Simulation summary

[EAM (force field)] AlCu3 (R-3m): volume = 13.3 Å3/atom
[rVV10] rhombohedral NbS2 (R-3m), under an applied pressure of 1.5 GPa: volume = 19.8 Å3/atom
[DFT-HSE06] Zr2Ag3 (P4/nmm), +2% biaxial strain in the (100) plane: volume = 19.6 Å3/atom
[DFT-r2SCAN] hexagonal Ga2Sb (P6_3/mmc), under uniaxial strain of -1.2% in the [0001] direction: volume = 21.9 Å3/atom
[DFT-HSE06] W4MoAl (P4/mmm): volume = 15.5 Å3/atom
[MACE-MPA-0 (machine-learned potential)] Ba3Ti2S6 (I4/mmm): volume = 26.0 Å3/atom
[DFT-PBEsol] monoclinic Cu2Ga2STe3 (C2): volume = 24.4 Å3/atom
[DFT-PBEsol] antiperovskite Gd3AlC: volume = 23.1 Å3/atom
[rVV10] orthorhombic CBrN (Pmmn), under an applied pressure of 4 GPa: volume = 17.5 Å3/atom
[vdW-DF3-opt2] L12 TiRh3: volume = 14.0 Å3/atom [measured: volume = 13.96 Å³/atom (diffraction)]
[DFT-HSE06] cubic TiAl3, under uniaxial strain of -0.5% in the [110] direction: volume = 15.4 Å3/atom
[SOGGA11] tetragonal Cu4As (I4/m), under uniaxial strain of +2.4% in the [110] direction: volume = 13.6 Å3/atom
[Stillinger-Weber (force field)] orthorhombic CdZn2SeTe2 (Imm2): volume = 28.1 Å3/atom
[DFT-PBEsol] cubic PtSe2 (Fd-3m): volume = 23.6 Å3/atom [measured: PtSe2 (P-3m1): volume = 20.18 Å³/atom (diffraction)]
[PET-OMat-S (machine-learned potential)] rhombohedral Al4C3 (R-3m), -1.5% uniaxial strain along [1-100]: volume = 11.6 Å3/atom [measured: unstrained Al4C3 (R-3m): volume = 11.42 Å³/atom (diffraction)]
[DFT-PBEsol] alpha-Ta2C (P-3m1): volume = 13.6 Å3/atom [measured: volume = 13.77 Å³/atom (293 K, diffraction)]
[DFT-HSE06] tetragonal MoIr (P4/mmm): volume = 14.5 Å3/atom [measured: MoIr (Pmma): volume = 14.64 Å³/atom (diffraction)]
[SevenNet-l3i5 (machine-learned potential)] orthorhombic CsBi2F7 (Cmmm), under an applied pressure of 2.5 GPa: volume = 19.3 Å3/atom
[optB88-vdW] cubic CaLaCd2 (Fm-3m): volume = 28.5 Å3/atom
[DFT-PBEsol] PdCo2InSb (P3m1): volume = 15.9 Å3/atom
[BEEF-vdW] tetragonal SrNi2Si2 (I4/mmm): volume = 16.9 Å3/atom
[r²SCAN+rVV10+SOC] rhombohedral Sn3Si5 (R3m), under an applied pressure of 8 GPa: volume = 22.9 Å3/atom
[MACE-MPA-0+D3(BJ) (machine-learned potential)] TeCl3 (Cm), at 2 GPa: volume = 27.6 Å3/atom
[PET-OMat-S (machine-learned potential)] monoclinic K4SiCN4 (C2/m): volume = 21.0 Å3/atom